Calculated properties

Crystal, Symmetry, Case, Functional, Result, measured
InZn2AgSe4, I-42m, -, HSE06, calculated minimum vertical band gap 1.489 eV; hole effective mass mh* harmonically averaged over directions 0.279 m₀, -
PbCaTe2, R-3m, -, PBEsol, calculated minimum vertical band gap 1.396 eV, -
InGaB2N4, I-42m, -, DD-PBE0, calculated minimum vertical band gap 3.233 eV, -
TiCdO3, R3c, at the lattice parameters of MgTiO3, HSE06, calculated minimum vertical band gap 4.075 eV, "unstrained TiCdO3 (Pnma): band gap = 2.8 eV (powder, diffuse reflectance)"